Computed values

[PET-OMat-S (machine-learned potential)] In2MnSnTe4 (space group I-42m): volume = 33 Å³ per atom
[DFT (PBE)] NbFeC (space group Pmma): volume = 11 Å³ per atom
[DFT (PBEsol)] baddeleyite-type hafnium oxide, (001)-plane biaxial strain: -1.2%: volume = 11 Å³ per atom [observed: unstrained HfO2 (P21/c): volume 11.53 Å³/atom (diffraction)]
[PET-OMAD-S (machine-learned potential)] GeSi3C3Sn (space group C2), (001)-plane biaxial strain: +1.5%: volume = 14 Å³ per atom